beta-YPS (C2/m), In_Si defect, 1-in-6 replacement by PBEsol => a 6.816 Å, b-axis length 9.155 Å, lattice constant c 4.883 Å, average bond length at the dopant site (4 nearest neighbors) 2.010 Å, relative variation of the volume per atom 4.388 %
Pb2SSe (P4/mmm) by PBEsol => a 4.248 Å, lattice constant c 6.004 Å
trigonal CrTi2N3 (P-3m1) by PBEsol => a 2.970 Å, lattice constant c 7.057 Å, density 5.847 g cm⁻³, mean nearest-neighbour distance 2.069 Å, minimum atomic pair distance r_min 2.043 Å
Ge5SiC2 (P3m1), Ga substituting for Ge (next to 3 Ge and 1 Si), 1 in 20 by PBEsol => a 3.561 Å, lattice constant c 12.13 Å, average bond length at the dopant site (4 nearest neighbors) 2.350 Å, relative variation of the volume per atom -0.422 %
orthorhombic GaSc2N3 (Immm) by PBEsol => a 3.111 Å, b-axis length 4.467 Å, lattice constant c 9.221 Å, density 5.226 g cm⁻³, mean nearest-neighbour distance 2.169 Å, minimum atomic pair distance r_min 2.156 Å
triclinic ruthenium tetraphosphide by PBE => a 4.741 Å, b-axis length 7.196 Å, lattice constant c 7.575 Å, density 4.743 g cm⁻³, mean nearest-neighbour distance 2.223 Å, minimum atomic pair distance r_min 2.171 Å; vs measured: a = 4.713 Å (diffraction, on the paper's own axes), density = 4.84 g/cm³ (h (triclinic), 298 K, X-ray density)
rhombohedral PtTe (R-3m) by PBE => a 4.004 Å, lattice constant c 20.51 Å, density 11.29 g cm⁻³, mean nearest-neighbour distance 2.620 Å, minimum atomic pair distance r_min 2.620 Å; vs measured: a = 3.963, c = 19.983 Å (ZrCl type, monoclinic structure described in idealised rhombohedral symmetry, hexagonal axes)
alpha-MoB2 (P6/mmm) by r²SCAN => a 3.020 Å, lattice constant c 3.327 Å; vs measured: a = 3.039, c = 3.055 Å (C32 (AlB2 type))
zinc-blende SiGe (F-43m) by r²SCAN => a 5.543 Å, density 3.927 g cm⁻³, mean nearest-neighbour distance 2.400 Å, average bond length from Si to its 4 closest atoms 2.400 Å
monoclinic ZnMg4S5 (C2/m) by PBE => a 12.19 Å, b-axis length 3.679 Å, lattice constant c 9.006 Å
hexagonal Nb3TaN4 (P-6m2), W_Ta defect, 1-in-4 replacement by PBE => a 2.953 Å, lattice constant c 11.53 Å, average bond length at the dopant site (6 nearest neighbors) 2.206 Å, relative variation of the volume per atom -0.429 %
orthorhombic Li2PNO2 (Cmc21), Ge_P defect, 1-in-6 replacement by PBEsol => a 9.103 Å, b-axis length 5.429 Å, lattice constant c 4.776 Å, average bond length at the dopant site (4 nearest neighbors) 1.791 Å, relative variation of the volume per atom 2.944 %
rhombohedral BiRh2Zr2Sb (R3m), Sn_Bi defect, 1-in-4 replacement by PBE => a 4.498 Å, lattice constant c 22.18 Å, average bond length at the dopant site (4 nearest neighbors) 2.765 Å, relative variation of the volume per atom -0.406 %
trigonal TiZrS2Se2 (P3m1), Br_Se defect (next to 3 Zr), -3% (0001) epitaxial strain, dopant fraction 1/8 by PBE+D3(BJ) => a 3.456 Å, lattice constant c 11.85 Å, average bond length at the dopant site (3 nearest neighbors) 2.728 Å, relative variation of the volume per atom 0.669 %
NbTiO4, (010)-cut slab, film thickness ca. 10 Å, Miller indices {110} referred to the underlying tetragonal lattice by LDA => a 2.934 Å, b-axis length 6.568 Å, mean nearest-neighbour distance 1.914 Å, geometric thickness (center to center of the outermost atoms) 9.245 Å
Pb2TiNbO6 (P4/mmm), F substituting for O (next to 1 Nb and 1 Ti), 1 in 18 by PBEsol => a 3.989 Å, lattice constant c 8.026 Å, average bond length at the dopant site (2 nearest neighbors) 2.104 Å, relative variation of the volume per atom 1.057 %